Simulation summary

| crystal | space group | system | functional | calculated Eg [eV] | measured |
|---|---|---|---|---|---|
| MgZnSeS | I4_1md, tetragonal | - | TASK | 1.9 | - |
| TiSiO4 | F-43m, cubic | +3% biaxial strain in the (001) plane, other dimensions held | PBE0 | 6.1 | - |
| Pb5S2Se3 | R-3m | - | HISS+SOC | 0.4 | - |
| Ga5P2As2Sb | I-4m2, tetragonal | - | LDA | 0.3 | - |
| ZrPtSn | F-43m, cubic | -1.5% uniaxial strain along [001] | HSE06 | 1.3 | - |
| Ti2SnSSe5 | P3m1, trigonal | on the lattice of Hf2SnSSe5 | HSE06+D3(BJ) | 0.6 | - |
| Mg3ZnO4 | I4/mmm, tetragonal | - | LDA | 2.5 | - |
| W2O3 | R-3c | - | LDA | 0.0 | - |
| CuMo5 | Cmmm, orthorhombic | - | PBEsol | 0.0 | - |
| GaScGe2O7 | C2 | - | HSE06 | 5.4 | - |
| ScTl2InCl6 | R3, rhombohedral | +1.5% uniaxial strain along [1-100] | LDA | 2.5 | - |
| Ru2NiAl3 | Cmmm, orthorhombic | - | HSE06 | 0.0 | - |
| Y2NBi | P4/nmm, tetragonal | +1% biaxial strain in the (110) plane | r²SCAN | 0.0 | - |
| CsRbSn2O3 | R-3m, rhombohedral | -2.4% biaxial strain in the (10-10) plane, other dimensions held | r²SCAN+D3(BJ) | 1.2 | - |
| BaNi2As2 | I4/mmm, tetragonal | on the lattice of BaRu2As2 | mBEEF | 0.0 | unstrained BaNi2As2 (I4/mmm): band gap 0 eV (metallic, no gap) |
| InGa3Sb2As2 | R3m, rhombohedral | - | LDA | 0.0 | - |
| GeBrI | C2/m, monoclinic | - | r²SCAN+rVV10 | 2.3 | - |
| stannite Cu2CdSiTe4 | - | +1.5% biaxial strain in the (001) plane | B3LYP+SOC | 1.1 | - |
| SrPbCl4 | P4/mmm, tetragonal | on the lattice of BaPbCl4 | HSE06 | 4.4 | - |
| Cd2GeSe4 | I-42m, tetragonal | +2.4% biaxial strain in the (001) plane | HSE06 | 2.2 | - |
| LiGaS2 | I-42d, tetragonal | - | PBEsol | 3.0 | LiGaS2 (orthorhombic Pna21): band gap 4.15 eV (single crystal, optical absorption) |
| Cu2Sc2SO3 | Cm, monoclinic | - | GW (G0W0 from HSE06) | 2.7 | - |
| Cs2RbAsF6 | Fm-3m, cubic | - | r²SCAN | 4.9 | - |
| InAsO3 | R3m | - | RS-DDH | 5.3 | - |
| Au2Al2Se3Te | C2 | - | HSE06 | 1.9 | - |
| ZrAuZnSn | Pmmm, orthorhombic | - | HSE06 | 0.0 | - |
| Ca2La4Pb2ON | I4/mmm, tetragonal | - | LDA | 0.0 | - |
| MgSc2SnO6 | R3 | - | HSE06 | 5.6 | - |
| ScCuSi | P6_3/mmc, hexagonal | - | PBEsol | 0.0 | - |
| Sc4Ga3N7 | R3m, rhombohedral | on the lattice of Sc4In3N7 | PBEsol | 0.7 | - |
| GaAl3AsSb3 | R3m, rhombohedral | +1.5% uniaxial strain along [1-100] | PBEsol0 | 1.4 | - |
| Hf3RuN4 | Cmmm | on the lattice of Hf3TiN4 | HISS | 0.0 | - |